YCd (R-3m) by r2SCAN meta-GGA => V/N 26.1 Å³ per atom; vs experimental value: YCd (Pm-3m): volume = 25.72 Å³/atom (diffraction)
Zr₂TiSi₆ (C222, #21) by r2SCAN meta-GGA => V/N 15.8 Å³ per atom
CsAuF₆ (R3̄, #148), biaxially strained by -3% in the (101̄0) plane by DFT (PBEsol) => V/N 17.6 Å³ per atom
HfZr3Se6Te2 (P3m1), -0.75% biaxial strain in the (0001) plane by r2SCAN+D3(BJ) => V/N 26.5 Å³ per atom
orthorhombic Sb₂S₃ by r2SCAN+rVV10 => V/N 24.7 Å³ per atom; vs experimental value: volume = 24.38 Å³/atom (293 K, diffraction)
Al₅P₂As₂Sb (R3m, #160), external pressure of 6 GPa by GFN1-xTB (tight binding) => V/N 20.5 Å³ per atom
CsRbMg2Bi2 (P4mm) by DFT-LDA => V/N 34.7 Å³ per atom
In₂S₃ (C2/m, #12), biaxially strained by +2% in the (001) plane by DFT (PBEsol) => V/N 23.4 Å³ per atom; vs experimental value: unstrained In2S3 (R-3c): volume = 21.83 Å³/atom (diffraction)
CaIn₂Ga₂ (P3̄m1, #164) by r2SCAN meta-GGA => V/N 25.4 Å³ per atom
ZrIrAl (P6₃/mmc, #194) by r2SCAN meta-GGA => V/N 17.3 Å³ per atom
CSi₃ (C2/m, #12) by r2SCAN+rVV10 => V/N 15.0 Å³ per atom
CaCu₂SeS (C2/m, #12) by PET-MAD-S 1.6 (machine-learned potential) => V/N 18.3 Å³ per atom